| formula | symmetry | system | method | result | experimental value |
|---|---|---|---|---|---|
| ordered Mg0.5Cd0.5Ag | Fm-3m, cubic | - | r²SCAN | DOS within ~0.2 eV of EF 0.249 states/eV per atom; average vF 14.38 10⁵ m/s | - |
| ordered Nb0.5Ta0.5W | P4/mmm, tetragonal | - | GGA-PBEsol | ρ 16.19 g/cm^3; mean nearest-neighbour distance 2.775 Å; cell length a 4.534 Å; cell parameter along the c axis 3.200 Å; average nearest-neighbor distance at the 8-coordinate Nb site 2.775 Å | - |
| Mo | Im-3m | at 2.5 GPa | r²SCAN | cell volume per atom 15.5 Å³ per atom | Mo (Im-3m) at ambient pressure: volume 15.58 Å³/atom (diffraction) |
| Ga2AlN3 (gallium aluminum nitride) | P3m1, trigonal | - | GGA-PBE | hole effective mass mh* harmonically averaged over directions 0.448 m0 | - |